Crystal	Space group	Case	observed	Functional	Remark	Mean electron mass [m_e]
TiSiO4	P2	-	-	optB88-vdW	-	2.48
Pb2HfTiO6	Pmm2	-	-	PBEsol	doubtful	0.91
W4SeS7	Cm	(100) plane strained biaxially by -1%	-	r2SCAN+rVV10	doubtful	0.50
h-BN	P63/mmc	-	-	GLLB-SC	-	0.67
GaAlP2	R3m	-	-	PBE+D3(BJ)	-	0.39
ScAgI4	P2/m	-	-	r2SCAN+rVV10	doubtful	1.17
Zn2SSe	P3m1	(0001) plane strained biaxially by +2%	-	PW91	-	0.13
Sr2HfZrO6	C2/m	-	-	PBEsol	-	0.60
Na2TaNbO6	R3	-	-	PBE	-	0.63
ScCu2GaO4	P-3m1	-	-	r²SCAN	-	0.49
Ge2Sc2S2Te3	Cm	-	-	r²SCAN	-	0.60
MgCd3S2Se2	Cm	(001) plane strained biaxially by -2%	-	r²SCAN	-	0.16
Cd3SSeTe	Imm2	-	-	PBEsol	-	0.06
Pb2SrCaTi4O12	I4/mmm	-	-	LDA	doubtful	0.58
NiPtF6	R-3	(0001) plane strained biaxially by +1.5%	-	LDA	doubtful	6.95
alpha-cristobalite SiO2	-	(110) plane strained biaxially by +1%	SiO2 (amorphous): electron mass 0.5 m_e (film, tunnelling effective mass, thermally grown thin oxide, Fowler-Nordheim tunnelling)	LDA	-	0.54
Pb3ZrTi2O9	Cm	-	-	WC	doubtful	0.81
rhombohedral In2O3	-	+3.6% (0001) biaxial strain, out-of-plane dimension fixed	unstrained In2O3 (Ia-3): electron mass 0.3 m_e (crystalline)	PBEsol	-	0.09
Ga8PAs6Sb	Pmm2	(001) plane strained biaxially by -2%	-	PBEsol	-	0.04
Na2La2Sn3O10	I4/mmm	-	-	r²SCAN	-	0.31
InBN2	P3m1	-	-	rSCAN	-	0.20
MgCdPb2O4	I4mm	+1.6% (001) biaxial strain, out-of-plane dimension fixed	-	r2SCAN+rVV10	-	0.38
In4P3As	Cm	-	-	PBEsol	doubtful: the gap is so narrow that the bands may be inverted	0.03
Al2InGaO6	P-3m1	-	-	PBEsol	-	0.28
Sc3NO3	R-3m	-	-	PBEsol	-	0.62
BeCd2HgTe4	Pmm2	-	-	LDA	-	0.07
GaSc5N6	P-6m2	-	-	PBE	-	0.53
YSc2InN4	R3m	-3.6% (0001) biaxial strain, out-of-plane dimension fixed	-	LDA	-	0.36
MgZnO2	P3m1	-0.75% [0001] uniaxial strain	-	PBE+D3	-	0.27
Ge5SiN8	I-4	-	-	PBEsol	-	0.25
In2S3	-	freestanding sheet	-	LDA	-	0.25
wurtzite ZnS	P6_3mc	-	electron mass 0.28 m_e (experimental value quoted from Madelung's 1992 compilation)	PBE	-	0.18